Computed values

1. Ga24Al7SbN32 [P1, no. 1]: r2SCANh calculated bandgap energy 1.57 eV
2. SrCu2As2 (001) [I4/mmm, no. 139]: r2SCAN+rVV10 work function 2.26 eV
3. Sr16Ge7VO32 [P1, no. 1]: r2SCANh (remark: the magnetic order is undecided) maximum magnetic moment on an individual atom 0.69 μB, volume magnetization μ0M 0.01 T
4. Ga10Sn2O19 [Cmc21, no. 36]: hybrid DFT (HSE06) volume per atom 12.9 A^3/atom
5. RbSnF3 [R-3]: DD-RSH-CAM calculated DD-RSH-CAM band gap 6.95 eV
6. MnZn8 [I4/mmm]: DFT (r2SCAN) bulk modulus 91 GPa
7. anti-bixbyite trimagnesium dinitride: evGW0 calculated bandgap energy 3.44 eV [measured: band gap = 2.8 eV (anti-bixbyite)]
8. CsGaS3 (110) [P21/c, no. 14]: r2SCAN+rVV10 (remark: about 0.7 eV more on a face of like energy) E_vac − E_CBM (semilocal DFT) 1.85 eV, E_vac − E_VBM (semilocal DFT) 4.71 eV
9. cristobalite-type boron arsenate: DFT (r2SCAN) volume per atom 11.4 A^3/atom [measured: volume = 11.26 Å³/atom (diffraction)]
10. MgCdSe2 [I-42d, no. 122]: r2SCAN+rVV10 density ρ 4.50 g cm⁻³, decomposition energy ΔEd (compound minus competing phases) 13 meV atom⁻¹, atomization energy per atom 3.22 eV per atom
11. Zn2GeSiN4 [P21, no. 4]: r2SCAN+rVV10 bulk modulus 204 GPa
12. PuCuAl [Imma, no. 74]: DFT (r2SCAN) density ρ 10.25 g cm⁻³, decomposition energy ΔEd (compound minus competing phases) 29 meV atom⁻¹, atomization energy per atom 3.89 eV per atom, electronic DOS g(EF) 0.76 per eV per atom
13. Sr3Pd2Zn2P4 (0001) [P-3m1, no. 164]: DFT (r2SCAN) ΔE_ads of undissociated H2S at the r²SCAN level -0.39 eV
14. K2PtC2 [P-3m1, no. 164]: r2SCAN+rVV10 E_form -0.14 eV per atom
15. Li2CdSiO4 (010) [Pmn21, no. 31]: DFT (r2SCAN) ionisation energy 6.18 eV
16. AlAsO3 [R-3]: r2SCAN+D4 density ρ 4.02 g cm⁻³, decomposition energy ΔEd (compound minus competing phases) 2 meV atom⁻¹